Calculated properties

r2SCAN meta-GGA gives ErOF [R-3m] a formation enthalpy of -4.27 eV per atom. r²SCAN+rVV10 gives V3AsN [Cmcm] a formation enthalpy of -0.90 eV per atom. r²SCAN+D4 gives (C4H4N2)(I2) [C2/m] a formation enthalpy of 0.09 eV per atom. r2SCAN meta-GGA gives HfRh2Be [Fm-3m] a formation enthalpy of -0.81 eV per atom. r2SCAN meta-GGA predicts that La2Cu17 [R-3m] has a formation enthalpy of -0.08 eV per atom. GGA-PBE gives Heusler Co2MnGe a formation enthalpy of -0.23 eV per atom. In experiments on Co2MnGe (Fm-3m), the formation enthalpy is -126.4 kJ/mol (powder, 298 K, high-temperature direct synthesis calorimetry). r2SCAN meta-GGA predicts that LiNbN2 [Pmma] has a formation enthalpy of -1.13 eV per atom. GGA-PBE gives LiVMoO6 [Cm] a formation enthalpy of -2.15 eV per atom. r2SCAN meta-GGA gives Zr2Tc3Si [P63/mmc] a formation enthalpy of -0.55 eV per atom. r2SCAN meta-GGA gives TiMnCoSi [P4_2/mmc] a formation enthalpy of -0.55 eV per atom. GGA-PBE predicts that HoPt2Ge [P6_3/mmc] has a formation enthalpy of -0.97 eV per atom. r2SCAN meta-GGA gives NaRa2IO6 [R-3m] a formation enthalpy of -1.93 eV per atom. HSE06 hybrid DFT gives Li2AlCrO4 [R-3m] a formation enthalpy of -2.55 eV per atom. r2SCAN meta-GGA predicts that VOs [Pm-3m] (NSP calculation) has a formation enthalpy of -0.30 eV per atom. r²SCAN+U gives NaFeAs2O7 [C2] a formation enthalpy of -1.65 eV per atom. HSE06+D3 gives Hg3(AsO4)I [Pc] a formation enthalpy of -0.70 eV per atom. r2SCAN meta-GGA gives Cs2GeSe4 [C2/m] a formation enthalpy of -0.94 eV per atom. r²SCANh gives CuAl2PN4 [P-42m] a formation enthalpy of -0.93 eV per atom. r2SCAN meta-GGA predicts that NiPd2Be3 [P4/mmm] has a formation enthalpy of -0.52 eV per atom. r²SCAN+rVV10 predicts that PrMg5Sb4 [P-3m1] has a formation enthalpy of -0.65 eV per atom. r²SCAN+rVV10 predicts that Cs2KScBr6 [P21/c] has a formation enthalpy of -2.05 eV per atom. r²SCAN+U gives K2Ni2(TeO3)3 [R3m] a formation enthalpy of -1.37 eV per atom. r2SCAN meta-GGA predicts that Na2ZnH4 [I-4] has a formation enthalpy of -0.17 eV per atom. r2SCAN meta-GGA gives Sr6WMoO12 [R-3] a formation enthalpy of -2.91 eV per atom. r²SCAN+rVV10 gives K2Be2GeSe [Imm2] a formation enthalpy of -0.39 eV per atom. r²SCAN+rVV10 predicts that Cu2MgO4 [C2/m] has a formation enthalpy of -1.28 eV per atom. r2SCAN meta-GGA gives AgCrTiS4 [Imma] a formation enthalpy of -1.06 eV per atom. r²SCAN+U+rVV10 gives thallium manganese chloride [Imma] a formation enthalpy of -1.47 eV per atom. r2SCAN meta-GGA gives RbNa(NO3)2 [P-6m2] a formation enthalpy of -1.01 eV per atom. r2SCAN meta-GGA gives Li2NiF4 [P1] a formation enthalpy of -2.75 eV per atom. r2SCAN meta-GGA gives Mn3Ga4Si3N10 [P1] a formation enthalpy of -0.85 eV per atom. DFT-LDA predicts that A15 V3Sb has a formation enthalpy of -0.26 eV per atom.